DFT results

DFT (PBEsol) predicts that intermetallic WRu2Ir in Cmcm has a volume of 14 Å³/atom.

EAM (force field) gives Pt in Fm-3m a volume of 16 Å³/atom. In the lab, it shows a volume of 15.09 Å³/atom (diffraction).

PET-OMat-S (machine-learned potential) predicts that intermetallic Ta3NbW5 in Imm2 has a volume of 17 Å³/atom.

r2SCAN meta-GGA gives NiBiTe (nickel bismuth telluride) in P3m1 a volume of 24 Å³/atom.

DFT (PBEsol) predicts that intermetallic TiIr2In in P4/mmm has a volume of 16 Å³/atom.

DFT (PBEsol) predicts that SnSeTe in C2 has a volume of 31 Å³/atom.

r2SCAN meta-GGA predicts that intermetallic Hf3Ru2Ir in P4/mmm has a volume of 17 Å³/atom.

DFT (PBEsol) predicts that Bi4P4TeS3 in Pm has a volume of 23 Å³/atom.